{"formula": "Si2C", "sg": "I-4m2", "case": "(100) surface, 6.5 Å film", "xc": "DFT (PBEsol)", "remark": "doubtful: the k-mesh, or the interpolation on it, may be too coarse", "work function [eV]": 4.53}
{"formula": "Co₃Ru(101̄0) slab", "sg": "P3̄m1, #164", "case": "t_film = 11.1 Å", "xc": "DFT (PBEsol)", "surface energy [J/m2]": 2.53}
{"formula": "C15 Al₂Sc", "sg": "Fd3̄m, #227", "case": "Ge-for-Al substitution (GeAl), 1 in every 16 substituted", "xc": "DFT (r2SCAN)", "density of states within about 0.4 eV of the Fermi level [states/eV per atom]": 0.462}
{"formula": "HgCu₂I₄", "sg": "P4̄2m, #111", "experiment": "HgCu2I4 (I-42m): band gap = 1.96 eV (film, optical measurement)", "xc": "GFN1-xTB (tight binding)", "remark": "doubtful", "calculated widest gap near the Fermi level [eV]": 2.636}